DFT results

MgZn2O3 (P3m1), +2% biaxial strain in the (0001) plane
functional: rigid-ion Morse (force field)
energy relative to the unstrained structure: 6.947 meV atom⁻¹
mean in-plane stress σ_∥ (positive = tensile): 4.624 GPa

Ba2ZnWO6 (Fm-3m)
functional: r2SCAN+SOC
cell volume per atom: 13.4 Å^3/atom
measured: volume = 13.37 Å³/atom (diffraction)